Computed values

According to rev-vdW-DF2, SnGe (space group Imm2) has a volume of 30 Å³ per atom.
At the PET-OMat-S (machine-learned potential) level, ordered Sn0.25Ge0.625Si0.125 (space group P3m1) shows a volume of 27 Å³ per atom.
According to DFT (PBEsol), ordered Cs1.5Rb0.5S (space group P-4m2) (pressure: 1 GPa) has a volume of 39 Å³ per atom.
At the AM05 level, TiAgAu (space group I4mm) shows a volume of 16 Å³ per atom.
At the hybrid DFT (HSE06) level, Ca4BiS2I (space group I4/mmm) shows a volume of 29 Å³ per atom.
At the SCAN level, SrNiCuAl (space group R3m) shows a volume of 20 Å³ per atom.
According to hybrid DFT (HSE06), ScPdPtSn (space group F-43m) has a volume of 18 Å³ per atom.
At the DFT (r2SCAN) level, ZnSe (zinc selenide) (space group Cmc2_1) shows a volume of 23 Å³ per atom. In experiments on ZnSe (F-43m), the volume is 22.55 Å³/atom (diffraction).
According to HSEsol, YPd (space group Cmcm) has a volume of 22 Å³ per atom.
According to DFT (r2SCAN), In2AlAs2Sb (space group Cm) has a volume of 28 Å³ per atom.
According to CHGNet 0.3.0 (machine-learned potential), V2MoO8 (space group Cmm2) ((001)-plane biaxial strain: +2%) has a volume of 14 Å³ per atom. Experiment gives unstrained V2MoO8 (Cmm2) a volume of 13.18 Å³/atom (diffraction).
According to rigid-ion Morse (force field), Ca4TiSiO8 (space group Cmmm) has a volume of 12 Å³ per atom.